| Compound | Symmetry | Functional | Result | observed |
|---|---|---|---|---|
| Zn3V2O8 | P21/c, monoclinic | a learned potential, quasi-harmonic to first order, on a structure that the potential relaxed and DFT didn't | direction-averaged linear CTE at 300 K (MLIP) 14.0 ppm/K; average coefficient of linear thermal expansion between 300 and 1000 K from a machine-learned interatomic potential 15.1 ppm/K; thermodynamic Grüneisen parameter at 300 K computed with a machine-learned interatomic potential 0.84; αV KT (300 K, ML potential) 2.08 MPa/K | Zn3V2O8 (Cmce): linear thermal expansion coefficient = 18.1 10⁻⁶/K (298 to 873 K, mean coefficient) |
| La3Te4 | I-43d, cubic | a learned potential, quasi-harmonic to first order, on a structure that the potential relaxed and DFT didn't | direction-averaged linear CTE at 300 K (MLIP) 14.9 ppm/K; average coefficient of linear thermal expansion between 300 and 1000 K from a machine-learned interatomic potential 15.0 ppm/K; thermodynamic Grüneisen parameter at 300 K computed with a machine-learned interatomic potential 2.06; αV KT (300 K, ML potential) 2.66 MPa/K; linear thermal expansion coefficient along the a axis at 300 K from a machine-learning potential 14.9 ppm/K; b-axis CTE at 300 K (ML potential) 14.9 ppm/K | Grüneisen parameter = 1.76 (295 K, experimental thermodynamic value from Delaire et al. 2009) |
| Zr2GeAs | Cmcm, orthorhombic | PET-OMAD, quasi-harmonic to first order (on a structure that the potential relaxed and DFT didn't) | direction-averaged linear CTE at 300 K (MLIP) 12.8 ppm/K; thermodynamic Grüneisen parameter at 300 K computed with a machine-learned interatomic potential 2.23; linear thermal expansion coefficient along the a axis at 300 K from a machine-learning potential 31.1 ppm/K; b-axis CTE at 300 K (ML potential) -11.3 ppm/K; MLIP-predicted c-axis CTE at 300 K 18.7 ppm/K | - |
| Dy3Hg2TlSn2 | Cmcm, orthorhombic | a learned potential, quasi-harmonic to first order, on a structure that the potential relaxed and DFT didn't | direction-averaged linear CTE at 300 K (MLIP) 15.6 ppm/K; average coefficient of linear thermal expansion between 300 and 1000 K from a machine-learned interatomic potential 15.7 ppm/K; thermodynamic Grüneisen parameter at 300 K computed with a machine-learned interatomic potential 1.90; αV KT (300 K, ML potential) 3.13 MPa/K; linear thermal expansion coefficient along the a axis at 300 K from a machine-learning potential 17.3 ppm/K; b-axis CTE at 300 K (ML potential) 17.4 ppm/K | - |
| Zr3Nb2Ge3B | P63/mcm, hexagonal | a learned potential, quasi-harmonic to first order, on a structure that the potential relaxed and DFT didn't | direction-averaged linear CTE at 300 K (MLIP) 6.9 ppm/K; average coefficient of linear thermal expansion between 300 and 1000 K from a machine-learned interatomic potential 7.4 ppm/K; thermodynamic Grüneisen parameter at 300 K computed with a machine-learned interatomic potential 1.53; αV KT (300 K, ML potential) 3.43 MPa/K; linear thermal expansion coefficient along the a axis at 300 K from a machine-learning potential 6.5 ppm/K; b-axis CTE at 300 K (ML potential) 6.5 ppm/K | - |